formula	symmetry	system	theory	remark	result	experiment
BN	P6₃/mmc	(0001) plane strained biaxially by +1.2%	rVV10	-	unit cell dimension a 2.546 Å; volumetric mass density 2.190 g/cm^3; mean nearest-neighbour distance 1.470 Å; minimum first-shell distance around B 1.470 Å; maximum first-shell B–neighbour separation r_max 1.470 Å; strain perpendicular to the (0001) plane 0.197 %	unstrained BN (hexagonal, P63/mmc): density 2.25 g/cm³ (theoretical); unstrained BN (hexagonal, graphite-like (B12), P63/mmc): a = 2.51, c = 6.69 Å
CuAlTe₂	Amm2	-	DFT (LDA)	-	cell volume per atom 23.7 Å^3/atom	-
Sr₂HfSnO₆	P4/mcc	-	DFT-PBEsol	doubtful	harmonic average of the effective mass of holes over crystal directions 2.268 mₑ	-
Mo3Se2S4	-	sheet	DFT-PBE	-	average two-dimensional elastic modulus E2D 116.4 N/m	-
In₃PAs₂	Imm2	-	DFT-PBEsol	-	B0 59 GPa	-
LiPSe₂	Cc	(100) plane strained biaxially by +1.6%	WC	-	calculated band gap Eg 0.95 eV	-
LaH3	Fm-3m	-0.5% uniaxial strain along [110]	DFT-PBE	doubtful	lowest zone-center optical phonon frequency (negative if imaginary) 251.1 1/cm	-
CdCrSe₂	R3m	under uniaxial strain of -1% in the [112̄0] direction	DFT-PBEsol	-	cell volume per atom 25.6 Å^3/atom	-
Ba₅As₃H	P6₃/mcm	using the Sr₅As₃H cell parameters	DFT-PBEsol	-	mean nearest-neighbour distance 2.997 Å; average distance from the Ba site to its first coordination shell 3.343 Å	-
LiTaO₃	P4/mbm	-	SCAN	doubtful: it includes the strain energy of another functional's geometry	structural energy difference relative to the R3c form 111.5 meV per atom	-
PbB₂SnO₆	R3̄	-	MACE-MPA-0 (machine-learned potential)	-	elastic stiffness constant C44 39.52 GPa; Poisson's ratio (Voigt–Reuss–Hill average) 0.314; vL (polycrystal) 5.403 km/s; polycrystalline transverse sound velocity 2.813 km/s; θD from the mean sound velocity 403.2 K	-
Co₃Ag₂Cu	P3m1	ε_biax = +1.6% in the (0001) plane, all other strains zero	DFT-PBE	-	density of states within about 0.4 eV of the Fermi energy 0.855 states/eV per atom; near-EF spin polarization -61.74 %; largest on-site spin moment 1.770 μB; elastic strain energy 7.036 meV per atom; ⟨σ∥⟩ (tension positive) 4.957 GPa	-
TiNbO₄	Cmmm	-	DFT-PBEsol	-	density of states within about 0.2 eV of the Fermi energy 0.594 states/eV per atom	-
clausthalite (PbSe)	-	-	DFT-PBE	-	vL (polycrystal) 3.297 km/s; polycrystalline transverse sound velocity 1.908 km/s; θD from the mean sound velocity 202.1 K	longitudinal speed of sound 3220 m/s (NaCl type), transverse speed of sound 1760 m/s, or 1.76 km/s (NaCl type), Debye temperature 141 K (rock-salt)
PbGeO₂	Cm	at p = 8 GPa	PBE0@PBE	-	calculated lowest direct bandgap 2.425 eV	-
ordered Mg₀.₂₅Zn₀.₇₅O	I4̄2m	-	HSE06@PBE	-	calculated band gap Eg 3.11 eV	Mg0.25Zn0.75O (alloy, P63mc): band gap 3.83 eV (film, optical absorption)
SnPtSe₄	C2/m	(100) plane strained biaxially by +1.2%	DFT (LDA)	-	density of states within about 0.2 eV of the Fermi energy 0.186 states/eV per atom	-
RhCuAl3	P-3m1	-	revPBE	-	density of states within about 0.2 eV of the Fermi energy 0.266 states/eV per atom	-
ordered Ge₁.₅Si₁.₅N₄	Pm	(001) plane strained biaxially by +0.8%	DFT-PBE	-	cell volume per atom 11.7 Å^3/atom	-
Sr₂Zr₂Ni₃O₈	I4/mmm	-	MACE-MPA-0 (machine-learned potential)	-	cell volume per atom 13.3 Å^3/atom	-
ReSTe	R3m	at p = 1.5 GPa	PBE+D3(BJ)	-	cell volume per atom 19.2 Å^3/atom	ReSTe (F-43m) at ambient pressure: volume 21.19 Å³/atom (diffraction)
KGaSe₂	I4̄2d	(001) plane strained biaxially by +0.8%	DFT-r2SCAN	-	cell volume per atom 28.9 Å^3/atom	-
Cr₂F₅	C2/c	-	DFT-HSE06	-	largest on-site spin moment 3.079 μB	ordered moment 2.66 μB (for Cr, 2 K, neutron powder diffraction)
zinc-blende GaN	-	(110) plane strained biaxially by +1.2%	Tersoff (force field)	-	cell volume per atom 11.6 Å^3/atom	unstrained GaN (P63mc): volume 11.52 Å³/atom (diffraction)
Na₂Mn₂AsSb	P4mm	under uniaxial strain of -2.4% in the [110] direction	DFT-PBE	-	magnetic moment per atom 0.00 Bohr magnetons per atom	-
ordered Sn₀.₅Ge₀.₅Te₂	-	2D form	DFT-PBE	-	mean nearest-neighbour distance 2.866 Å; thickness d from the bottommost to the topmost atom 3.578 Å; unit cell dimension a 3.955 Å; cell parameter along the b axis 6.960 Å; average distance from the Te site to its 3 nearest neighbors 2.898 Å	-
Ti5NbC3N3	Cm	-2.4% uniaxial strain along [100], other dimensions held	MS2	-	density of states within about 0.4 eV of the Fermi energy 0.315 states/eV per atom	-
wurtzite AlN	P6₃mc	-	PW91	-	cell volume per atom 10.7 Å^3/atom	volume 10.43 Å³/atom (diffraction)
4H-SiC	-	(0001) plane strained biaxially by -3.6%	DFT-PBEsol	-	strain perpendicular to the (0001) plane 0.805 %	-
InGa₄BN₆	Cm	-	GFN1-xTB (tight binding)	without LO-TO splitting	maximum zone-center phonon frequency (no LO-TO splitting) 852 1/cm	-
Cs2LiGaH4F2	C2/m	-	DFT (LDA)	doubtful	harmonic average of the effective mass of holes over crystal directions 0.735 mₑ	-
CdHgSSe	R3m	-	rSCAN	-	calculated band gap Eg 0.20 eV	-